Compound & Space group & Theory & Result & expt. \\
\hline
portlandite CaO$_2$H$_2$ & - & BEEF-vdW & C33 20.8 GPa; C44 8.0 GPa; C66 32.6 GPa & C33 35.4 GPa (single crystal, Brillouin scattering), C44 12 GPa (portlandite, single crystal, Brillouin spectroscopy), C66 35 GPa (portlandite, single crystal, Brillouin spectroscopy) \\
CaGa2O4 & Pna21 & PBE0 & enthalpy of formation -2.34 eV per atom & - \\